First-principles data

Ga8P3As5 [P2], neutral As self-interstitial, supercell of 32 atoms by DFT-r2SCAN -> displacement d_max of the most displaced host atom 1.233 Å
ThBrCl [P21/m], sheet, 1 layer by DFT (LDA) -> calculated band gap 0.00 eV
Y3NiSn5 [P31m], Al-on-Sn substitution (9-fold site), 1/15 substitution by r2SCAN+SOC -> density of states within about 0.4 eV of the Fermi energy 0.553 states/eV per atom
Ir6Te3S [R3] by DFT-PBEsol (remark: doubtful: the cell and its end members may not have kept one structure) -> formation energy referenced to the R32 phases of Ir3Te2 and Ir3S2 28.33 meV/atom
Mg4Pd2Ag3(10-10) surface [P-3m1], 15.6 Å slab by DFT-HSE06 (remark: doubtful: it includes the strain energy of another functional's geometry) -> surface energy 1.13 J m⁻²
Sr3AgIn, (001) surface slab, ~11 Å thick ({110} of the parent tetragonal lattice), outermost In replaced by Ga by vdW-DF-C09 (remark: doubtful) -> density of states within about 0.2 eV of the Fermi energy 0.925 states/eV per atom
RbVN2 [Fd-3m], C-on-N substitution, 1/16 substitution by DFT-r2SCAN (remark: doubtful: the cell's symmetry or starting geometry may have kept it from a lower structure) -> ΔE_sub 3.34 eV
Al2SnO5 [Cmcm] by DFT-HSE06 -> lattice constant a 3.631 Å, cell length b 9.554 Å, unit-cell parameter c 10.06 Å
YbAu2(110) surface [I4/mmm], 12.9 Å slab by DFT-r2SCAN (remark: doubtful) -> average nearest-neighbor distance 2.979 Å, shortest interatomic contact 2.947 Å
Sn3O4 [P2_1/c], Lu-on-Sn substitution (3-fold site), 1/12 substitution by HSE06+D3(BJ) (remark: doubtful: a missing or small moment may come from starting with too little spin, or none) -> calculated largest eigenvalue gap in the neighborhood of the Fermi level 1.531 eV, calculated energy gap between occupied and unoccupied states 0.000 eV [observed: Sn3O4 (P21/c): band gap 2.46 eV (powder, nanostructure, UV-vis diffuse reflectance)]
V5Au(100) surface [Cmmm], 6.5 Å slab by WC -> density of states within about 0.2 eV of the Fermi energy 1.429 states/eV per atom
Cu2MnGeS4 [Fmm2] by DFT-HSE06 -> magnetization M 0.62 μ_B/atom